Calculated properties

Within optB88-vdW, the Si_P defect in Ag3PSe4 in P-43n, no. 218 (sublattice concentration 1/4) is found to have a calculated highest occupied to lowest unoccupied eigenvalue gap of 0.000 eV. Within PBEsol, a film, in (001) orientation, of NdTe (t ≈ 10 Å, outermost Nd atoms replaced with La) is found to have a magnetic moment per atom of 0.63 μB/atom. A neutral Al-on-Pd antisite in Mg3Pd4Al in I4/mmm (32-atom cell, from the pure elements) was studied in r²SCAN, where its ΔEf equals 1.41 eV. The Hg_Al defect (site 3 of 4) in Ga4Al4N7As in Cm, no. 8 (dopant: Hg, 12.5%) was studied in PBEsol, where its near-Fermi-level density of states (DOS, window half-width ≈ 0.4 eV) equals 0.032 states/eV per atom. Within r²SCAN+SOC, the neutral P_Ga defect (next to 2 As and 2 Sb) in Ga6PAs2Sb3 in Cm, no. 8 (36-atom simulation cell, with respect to the elemental phases) (remark: doubtful: it includes the strain energy of another functional's geometry) is found to have a ΔEf of 2.21 eV. The neutral V_Pt defect (11-fold site) in Pt5PbSi in P4/mmm, no. 123 (28-site supercell) was studied in TM, where its near-Fermi-level density of states (DOS, window half-width ≈ 0.4 eV) equals 0.247 states/eV per atom. Measurements on GaTe (P63/mmc) find a smallest direct gap of 1.45 eV (film, optical transmission). The Zr_Ga defect in h-GaTe (sublattice concentration 1/16) was studied in HSE06, where its calculated widest DOS gap near the Fermi level EF equals 0.619 eV and its calculated highest occupied to lowest unoccupied eigenvalue gap equals 0.000 eV. The (100) surface of CdZnSSe in Pmn21 (4.0 Å film) was studied in PBEsol+D3(BJ), where its CBM depth below vacuum equals 3.33 eV. orthorhombic antiperovskite Ba3GeO(001) (14.9 Å thick) was studied in r²SCAN, where its CBM depth below vacuum equals 1.39 eV. Ru2BiPb3 in C2/m, no. 12 was studied in HSE06, where its near-Fermi-level density of states (DOS, window half-width ≈ 0.4 eV) equals 0.373 states/eV per atom. Within LAK, Ru6NiCu2Al5 in P4mm, no. 99 is found to have a near-Fermi-level density of states (DOS, window half-width ≈ 0.4 eV) of 0.869 states/eV per atom. LuAlO3 in Pm-3m was studied in HISS, where its effective mass of electrons equals 0.44 m0.